Calculated properties

Q: What does EAM (force field) give for TiTa$_5$W$_6$ (space group Immm)?
A: The bulk modulus B is 234 GPa.

Task: estimate the HSE06 result for SrCu2Se2 (space group P-3m1).
Answer: cell parameter a 4.198 Å, c-axis lattice parameter 7.026 Å, mass density 5.771 g/cm3, mean NN distance 2.629 Å and shortest interatomic contact 2.519 Å

Task: estimate the r²SCAN+SOC result for N substituting for S (site 1 of 2) in Nb$_2$S (space group C2/m) (1 in 12) (remark: doubtful: it includes the strain energy of another functional's geometry).
Answer: energy of substitution 1.49 eV

Q: What does PBEsol give for Ca substituting for Sr (next to 4 Sn and 12 Zn) in Sr$_2$Zn$_5$Sn$_3$ (space group Cmm2) (1 in 6)?
A: The DOS near E$_F$ (about ±0.4 eV) is 0.271 states/eV per atom.

Task: estimate the HSE06 result for the ordered In$_{0.6}$Al$_{0.4}$P (010) surface (space group Cm) (4.0 Å film).
Answer: surface formation energy 0.62 J/m^2

Q: What does TASK give for the SrMg$_2$H$_6$ (10$\bar{1}$1) surface (space group P$\bar{3}$1m) (10.0 Å film)?
A: The ionization potential is 5.64 eV.

Q: What does PBEsol give for Sc substituting for Ca in infinite-layer CaCuO$_2$ (1 in 8)?
A: The DOS near E$_F$ (about ±0.4 eV) is 0.165 states/eV per atom.

Task: estimate the HSE06 result for the Ta$_4$AlGe (100) surface (space group I422) (6.2 Å film).
Answer: theoretical band gap 0.00 eV

Q: What does PBEsol give for Zn substituting for Ga in ScIrGa (space group Pnma) (1 in 8)?
A: The energy of substitution is 0.72 eV.

Q: What does HSE06 give for Ca$_4$PBr$_5$ (space group C2/m)?
A: The theoretical band gap is 3.00 eV.

Task: estimate the r2SCAN result for a neutral Bi-on-La antisite in La$_2$Pd$_2$Bi (space group P4/mbm) (30-atom cell).
Answer: maximum host-atom displacement 0.374 Å

Task: estimate the DSH result for As substituting for Ni in NiTa2O6 (space group P42/mnm) (1 in 4).
Answer: theoretical width of the largest electronic gap close to E$_F$ 3.057 eV, theoretical occupied-unoccupied gap 0.000 eV, total spin moment per cell 5 Bohr magnetons and largest single-site spin moment (m$_{max}$) 1.850 Bohr magnetons

Task: estimate the r²SCAN+D3(BJ) result for Bi$_2$InSb$_3$Te$_9$ (space group P3m1).
Answer: cell parameter a 4.316 Å and c-axis lattice parameter 30.88 Å

Task: estimate the r2SCAN result for the Mg$_3$Ir$_2$Cu (100) surface (space group Cmmm) (8.6 Å film).
Answer: vacuum work function 3.79 eV

Task: estimate the r²SCAN+D4 result for wurtzite boron nitride.
Answer: theoretical width of the largest electronic gap close to E$_F$ 5.742 eV and theoretical occupied-unoccupied gap 5.742 eV
In experiments on BN (phase not stated), the band gap is 6.4 eV (300 K, indirect).

Task: estimate the HSE12 result for Ag$_5$Pb$_2$O$_6$ (space group P$\bar{3}$1m).
Answer: DOS near E$_F$ (about ±0.4 eV) 0.077 states/eV per atom

Task: estimate the optB88-vdW result for a neutral Ti vacancy (site 1 of 2) in Ti$_6$GaSi (space group P$\bar{6}$m2) (24-atom cell, from the pure elements) (remark: doubtful: it includes the strain energy of another functional's geometry).
Answer: defect formation energy 1.58 eV

Q: What does HISS give for Pt substituting for Ge in Sr$_2$GeO$_4$ (strontium orthogermanate) (space group P2$_1$/c) (1 in 4)?
A: The theoretical occupied-unoccupied gap is 2.468 eV, the total spin moment per cell is 2 Bohr magnetons and the largest single-site spin moment (m$_{max}$) is 0.865 Bohr magnetons.

Task: estimate the HSE06 result for Sc6MnGa5 (space group Immm).
Answer: DOS near E$_F$ (about ±0.4 eV) 0.281 states/eV per atom

Task: estimate the optB88-vdW result for the Pt$_5$Zn (101) surface (space group P4/mmm) (10.7 Å film).
Answer: theoretical band gap 0.00 eV

Q: What does PBEsol give for CdIn2GeN4 (space group I-42m)?
A: The theoretical occupied-unoccupied gap is 0.119 eV.

Q: What does PBEsol give for La$_2$RhSn$_4$ (space group Amm2)?
A: The V/N is 26.0 Å³ per atom.

Q: What does HSE06 give for a neutral O vacancy (next to 4 Mg and 2 V) in Mg$_3$VO$_4$ (space group P2/c) (32-atom cell, from the pure elements) (remark: doubtful: it includes the strain energy of another functional's geometry)?
A: The defect formation energy is 6.31 eV.

Task: estimate the BEEF-vdW result for the CaAg$_2$GeS$_4$ (100) surface (space group I222) (6.8 Å film) (remark: doubtful: it includes the strain energy of another functional's geometry).
Answer: surface formation energy 0.17 J/m^2

Task: estimate the HSE06 result for 3R beta-CuCNS (space group R3m).
Answer: theoretical width of the largest electronic gap close to E$_F$ 3.441 eV and theoretical occupied-unoccupied gap 3.441 eV
In the lab, it shows a band gap of 3.6 eV (beta, hexagonal (rhombohedral), powder, UV-visible absorption).

Task: estimate the r²SCAN+D3(BJ) result for Bi$_5$SbS$_4$Te$_5$ (space group P3m1).
Answer: theoretical width of the largest electronic gap close to E$_F$ 0.336 eV and theoretical occupied-unoccupied gap 0.336 eV

Task: estimate the HSE06 result for YOs$_2$Si$_2$ (space group I4/mmm).
Answer: DOS near E$_F$ (about ±0.2 eV) 0.451 states/eV per atom

Q: What does r2SCAN give for a neutral Au-on-Pd antisite in YPdAuIn (space group F$\bar{4}$3m) (32-atom cell, from the pure elements)?
A: The defect formation energy is 0.17 eV.

Task: estimate the r2SCAN result for In$_2$GaSb$_3$ (space group C2/m) (remark: doubtful: it relaxed to a cell whose proportions differ from the given one's by over 8%).
Answer: lowest optical-branch frequency at the BZ center (negative for an imaginary mode) 15.26 cm^-1

Q: What does vdW-DF2 give for the (110) surface of Ti2CO (space group I41/amd) (4.5 Å film) (remark: doubtful: it includes the strain energy of another functional's geometry)?
A: The surface formation energy is 2.57 J/m^2.

Task: estimate the LDA result for the (010) surface of PbCdOCl2 (space group P21/c) (12.1 Å film).
Answer: electron affinity χ 4.05 eV

Q: What does r²SCAN+SOC give for Zr$_3$Nb$_2$MoN$_6$ (space group P3m1)?
A: The DOS near E$_F$ (about ±0.4 eV) is 0.386 states/eV per atom.